Q: What does r²SCAN give for Ba₂BiO₂SbTe₃ (Cm, No. 8) (remark: doubtful)?
A: The static εr is 62.7.

Task: estimate the r²SCAN+D3(BJ)-ATM result for CsF₆LiPd (P312, No. 149).
Answer: static εr 5.2

Q: What does PBEsol give for pyrite-type GeN₂?
A: The static εr is 15.8.

Q: What does r²SCAN give for CuGa₂LiSe₄ (I4̄, No. 82)?
A: The static εr is 9.6.

Q: What does r²SCAN give for BrI₂K (P6₃/mmc, No. 194)?
A: The static εr is 7.7.

Task: estimate the r²SCAN+D4 result for SrZnO2 (R-3m) (-2% biaxial strain in the (10-10) plane).
Answer: static εr 6.3

Q: What does PBEsol give for SrPbF6 (Fm-3m)?
A: The static εr is 5.2.

Q: What does PBEsol give for CuAlSe2 (P63/mmc) (remark: doubtful)?
A: The static εr is 10.8.
Experiment gives CuAlSe2 (I-42d) a static permittivity of 8.28 (in the basal plane, polarised infrared reflectivity).